At the HSE06 level, Ce2O2Te in P-3m1 (remark: doubtful) shows a computed E$_{g}$ of 1.83 eV. When Ce2O2Te (I4/mmm) is measured, the optical gap is 2.1 eV (roughly, at an unstated temperature, from a diffuse-reflectance Tauc plot, on a powder).
According to mBEEF, CdTlAsSe in R3m has a computed E$_{g}$ of 0.00 eV.
According to LDA, Ga2AlBP4 in P3m1 has a computed E$_{g}$ of 0.62 eV.
At the HSE06 level, Ca$_{3}$SeC$_{3}$ in P$\bar{6}$m2 (-2.25% strain applied along the [0001] axis) shows a computed E$_{g}$ of 1.96 eV.
According to r²SCAN+D3(BJ), NiTe in R$\bar{3}$m (under uniaxial strain of +2% in the [1$\bar{1}$00] direction, other dimensions fixed) has a computed E$_{g}$ of 0.00 eV.
At the HISS level, Pb2Fe2OS2F2 in I4/mmm (at 6 GPa) (remark: doubtful) shows a computed E$_{g}$ of 2.12 eV.
According to HISS, KNaPH in P3m1 has a computed E$_{g}$ of 2.17 eV.
According to PBE0, ordered KSe$_{0.75}$S$_{0.25}$ in P3m1 has a computed E$_{g}$ of 2.78 eV.